compound; symmetry; system; theory; remark; result; lab value
Al2FeZr6; #189; -; PBEsol; -; "a-axis length 7.861 Å; unit cell dimension c 3.277 Å"; a = 7.921, c = 3.36 Å (diffraction)
Sb2AsS2; C2/m; -; HSE06+D3; -; "a-axis length 10.79 Å; lattice constant b 3.932 Å; unit cell dimension c 12.46 Å; calculated density 5.283 g cm⁻³; average distance from each atom to its closest neighbor 2.451 Å; angle β between the conventional lattice vectors a and c 114.6 deg"; density = 5.21 g/cm³ (pääkkönenite, calculated from X-ray cell)
Al2TaTi3N2; #156; -; r2SCAN; -; "a-axis length 2.980 Å; unit cell dimension c 13.78 Å"; -
NbIrCo2; P4/mmm; Mn substituting for Co, 1 in 16; PBEsol; -; "a-axis length 3.724 Å; unit cell dimension c 3.665 Å; mean distance between the dopant and its 12 nearest neighbours 2.625 Å; lattice volume change on a per-atom basis 0.324 %"; -
HgCdRbCsSb2; #156; -; r2SCAN; -; "a-axis length 4.871 Å; unit cell dimension c 11.41 Å"; -
Ga3Y4Mg; #123; -; r2SCAN; -; "a-axis length 5.097 Å; unit cell dimension c 7.252 Å"; -
Ni3CoNb2; #194; Ru dopant on a Co site (Ru_{Co}), 1 of 6 replaced; r2SCAN; -; "a-axis length 4.759 Å; unit cell dimension c 7.882 Å; mean distance between the dopant and its 6 nearest neighbours 2.468 Å; lattice volume change on a per-atom basis 0.874 %"; -
Sr5Pb3F; Fmmm; Sb substituting for Pb (9-fold site), 1 in 12; r2SCAN; -; "a-axis length 12.32 Å; lattice constant b 12.29 Å; unit cell dimension c 15.96 Å; mean distance between the dopant and its 9 nearest neighbours 3.441 Å; lattice volume change on a per-atom basis -0.485 %"; -
α-lead(II) oxide; #129; Mo dopant on a Pb site (Mo_{Pb}), 1 of 16 replaced; r2SCAN+rVV10; -; "a-axis length 3.986 Å; unit cell dimension c 4.940 Å; mean distance between the dopant and its 4 nearest neighbours 1.999 Å; lattice volume change on a per-atom basis -1.029 %"; -
In3Al2As2Sb3; R3m; Sn substituting for Sb (site 1 of 3), 16.7% Sn; r2SCAN; -; "a-axis length 4.356 Å; unit cell dimension c 54.70 Å; mean distance between the dopant and its 4 nearest neighbours 2.817 Å; lattice volume change on a per-atom basis -0.389 %"; -
NiTiHf; #62; -; r2SCAN; -; "a-axis length 6.378 Å; lattice constant b 4.209 Å; unit cell dimension c 7.350 Å; calculated density 9.595 g cm⁻³; average distance from each atom to its closest neighbor 2.451 Å; average nearest-neighbor distance around Ni (CN = 9) 2.697 Å"; -
TiRh; Cmcm; -; r2SCAN; -; "a-axis length 3.024 Å; lattice constant b 18.70 Å; unit cell dimension c 4.264 Å; calculated density 8.305 g cm⁻³; average distance from each atom to its closest neighbor 2.543 Å; shortest nearest-neighbor distance 2.510 Å"; TiRh (phase not stated): density = 8.31 g/cm³
Pb5CdSe3Te3; P3m1; -; r2SCAN; -; "a-axis length 4.434 Å; unit cell dimension c 21.73 Å"; -
Al2Ga2N3As; #1; S dopant on an As site (S_{As}) (next to 1 Al and 3 Ga), 1 of 4 replaced; r2SCAN; -; "a-axis length 3.311 Å; lattice constant b 5.851 Å; unit cell dimension c 11.40 Å; mean distance between the dopant and its 4 nearest neighbours 2.272 Å; lattice volume change on a per-atom basis -0.997 %"; -
stannite-type CZTSe; -; Si dopant on a Sn site (Si_{Sn}), 1 of 4 replaced; r2SCAN; -; "a-axis length 5.649 Å; unit cell dimension c 11.34 Å; mean distance between the dopant and its 4 nearest neighbours 2.333 Å; lattice volume change on a per-atom basis -2.201 %"; -
V2CaO5; #59; Fe dopant on a vanadium site (Fe_{V}), 1 of 8 replaced; r2SCAN; not the ground state; "a-axis length 3.566 Å; lattice constant b 11.32 Å; unit cell dimension c 4.948 Å; ⟨dNN⟩ at the dopant site 1.770 Å; lattice volume change on a per-atom basis -0.082 %"; -
Zn4CaGe3; #123; Al dopant on a Ge site (Al_{Ge}) (5-fold site), 1 of 12 replaced; r2SCAN; -; "a-axis length 4.282 Å; unit cell dimension c 8.127 Å; mean distance between the dopant and its 5 nearest neighbours 2.491 Å; lattice volume change on a per-atom basis 0.055 %"; -
HfPdGe; P63mc; As substituting for Ge, 1 in 12; r2SCAN; -; "a-axis length 4.278 Å; unit cell dimension c 6.596 Å; mean distance between the dopant and its 10 nearest neighbours 2.828 Å; lattice volume change on a per-atom basis -0.105 %"; -
BaMg2SbBi; P3m1; Sn substituting for Sb, 1 in 9; r2SCAN; -; "a-axis length 4.837 Å; unit cell dimension c 8.258 Å; mean distance between the dopant and its 4 nearest neighbours 2.895 Å; lattice volume change on a per-atom basis 0.141 %"; -
Mo4W3; #12; -; r2SCAN; -; "a-axis length 18.15 Å; lattice constant b 4.464 Å; unit cell dimension c 2.746 Å; calculated density 14.03 g cm⁻³; average distance from each atom to its closest neighbor 2.735 Å; angle β between the conventional lattice vectors a and c 95.80 deg"; -
NaLa2TaO6; R3; N substituting for O (site 1 of 2), 1 in 24; PBEsol; -; "a-axis length 5.835 Å; unit cell dimension c 14.36 Å; ⟨dNN⟩ at the dopant site 2.074 Å; lattice volume change on a per-atom basis 0.389 %"; -
AlB2P2As; #5; Se dopant on a P site (Se_{P}) (next to 2 Al and 2 B), 1 of 12 replaced; HSE06; -; "a-axis length 10.75 Å; lattice constant b 4.895 Å; unit cell dimension c 7.170 Å; mean distance between the dopant and its 4 nearest neighbours 2.426 Å; lattice volume change on a per-atom basis 1.175 %"; -
BiSr5As2; #69; -; r2SCAN; -; "a-axis length 12.16 Å; lattice constant b 12.17 Å; unit cell dimension c 14.89 Å"; -
strontium tungstate (SrWO4); #15; Ag dopant on a Sr site (Ag_{Sr}), 1 of 4 replaced; r2SCAN; -; "a-axis length 7.536 Å; lattice constant b 11.70 Å; unit cell dimension c 5.409 Å; mean distance between the dopant and its 8 nearest neighbours 2.546 Å; lattice volume change on a per-atom basis -2.945 %"; -